{"compound": "rutile (titanium(IV) oxide)", "system": "biaxially strained by -3% in the (001) plane", "measured": "unstrained TiO2 (rutile, P42/mnm): smallest direct gap = 3.2 eV", "method": "HSEsol", "calculated lowest direct band-gap energy E_dir [eV]": 3.357}
{"compound": "MnLaSi2", "space_group": "Cmcm", "system": "biaxially strained by +1.2% in the (100) plane", "measured": "MnLaSi2 (Cmcm): net moment = 0.45 μB/atom (extrapolated to infinite field, at 4.2 K, by magnetic measurements, on a polycrystal)", "method": "LAK", "net magnetic moment μ [μB per atom]": 0.83}
{"compound": "CSi3", "space_group": "P-4m2", "method": "LDA", "V/N [Å³/atom]": 14.2}
{"compound": "NiPtFeMn", "space_group": "Pmmm", "method": "LAK", "remark": "doubtful: it includes the strain energy of another functional's geometry", "E_form [eV/atom]": -0.36}
{"compound": "Y2LuLaO6", "space_group": "Pm", "system": "-3% strain along [010], no Poisson relaxation", "method": "HSE06", "calculated band gap [eV]": 5.41}
{"compound": "Pb3F5I", "space_group": "Cmc21", "system": "+2.4% shear strain between [010] and [100]", "method": "PBEsol", "harmonic average of the effective mass of holes over crystal directions [m0]": 1.470, "ΔE vs. the undeformed cell [meV atom⁻¹]": 0.088, "τ_shear [GPa]": 0.092}
{"compound": "ordered In0.5Al0.5Bi", "space_group": "R-3m", "method": "WC", "DOS near EF (about ±0.2 eV) [states/eV per atom]": 0.615, "average electron speed at the Fermi level [10⁵ m/s]": 8.136}
{"compound": "RbLiF2", "space_group": "C2/c", "system": "+0.8% uniaxial strain along [100]", "method": "r2SCAN", "calculated lowest direct band-gap energy E_dir [eV]": 7.321}
{"compound": "HfSSe", "space_group": "P-3m1", "system": "P-3m1 chemical order, 38% hetero-pairs", "method": "HSE06@PBE", "calculated band gap [eV]": 1.35}
{"compound": "lanthanum lutetium oxide", "space_group": "P3m1", "system": "biaxially strained by -2% in the (0001) plane", "method": "PET-OMat-S (machine-learned potential)", "V/N [Å³/atom]": 14.4}
{"compound": "AlB3N4", "space_group": "P-4m2", "method": "r2SCAN", "harmonic average of the effective mass of holes over crystal directions [m0]": 0.834}
{"compound": "cesium hexabromoplatinate(IV)", "space_group": "Fm-3m", "system": "with the lattice vectors of Cs2PtCl6", "method": "r2SCAN", "static dielectric constant κ": 5.8}